DFT results

compound	symmetry	system	functional	remark	result	measured
S2Sb2SnTe2	R3m, rhombohedral	-	HSE06	doubtful: the k-points may have missed a band edge, or a crossing of bands	computed bandgap energy 0.2 eV	-
As2BaZn2	-	(101)-cut slab, about 8 Å thick, orientation given in the ordered crystal's axes, with phosphorus in place of the outermost arsenic	PBEsol	-	ionization energy 4.5 eV	-
Al5NP4	Imm2, orthorhombic	(100) facet, 5.6-Å-thick slab	PBE+D3(BJ)	doubtful: it includes the strain energy of another functional's geometry	surface energy σ 1.2 J m⁻²	-
MgCd3Te4	R3m	(11-20) surface, 11.5 Å film	LDA	-	computed smallest valence-to-conduction band gap at the same k-point 1.591 eV	-
HfO4Sn	P2_1/c, monoclinic	(001) facet, 8.1-Å-thick slab	PBE	-	nearest-neighbor distance averaged over all atoms 2.017 angstrom; geometric slab thickness excluding atomic radii 6.925 angstrom; shortest interatomic distance d_min 1.948 angstrom	-
α-NaAlO2	R-3m	neutral O vacancy, under +1.2% of biaxial strain in the (0001) plane (on the ordered crystal's own axes), 28-atom cell, from the pure elements	SevenNet-0 (machine-learned potential)	-	defect formation enthalpy ΔH_f 7.8 eV	-
GaMg14Mo	Amm2, orthorhombic	-	PBEsol	-	length of lattice vector a 10.07 angstrom; lattice parameter b 6.112 angstrom; length of lattice vector c 10.76 angstrom	-
Ge4H	-	free-standing 2D crystal, chlorine replacing the outermost hydrogen	PBE	-	ionization energy 5.9 eV	-
ordered GaTe0.5Se0.5	R3m, rhombohedral	free-standing 2D crystal, 3-layer slab	HSE06@PBE	-	computed smallest valence-to-conduction band gap at the same k-point 1.248 eV	GaTe0.5Se0.5 (alloy, monoclinic, C2/m): band gap = 1.8 eV (nanostructure, photoluminescence)
InO3W	Pm-3m, cubic	-	PBEsol	-	polycrystalline shear modulus in the Voigt-Reuss-Hill approximation 96.29 GPa; Young's modulus E in the Hill approximation 252.0 GPa; highest Γ-point phonon frequency of the simulation cell 760.8 cm⁻¹; polycrystalline Poisson's ratio ν (Hill average) 0.308; longitudinal wave speed c_L in a polycrystal 6.128 km/s; transverse elastic wave velocity in the polycrystal 3.225 km/s	-
Li	Im-3m	neutral C interstitial, 54-atom cell, from the pure elements	PBEsol	doubtful: it includes the strain energy of another functional's geometry	defect formation enthalpy ΔH_f 1.8 eV	-
ordered GaSe0.125S0.875	-	free-standing 2D crystal	PBEsol	-	nearest-neighbor distance averaged over all atoms 2.354 angstrom; thickness excluding van der Waals radii 4.802 angstrom; length of lattice vector a 7.210 angstrom; S–neighbour distance averaged over the 3 closest atoms 2.349 angstrom; Se–neighbour distance averaged over the 3 closest atoms 2.446 angstrom	-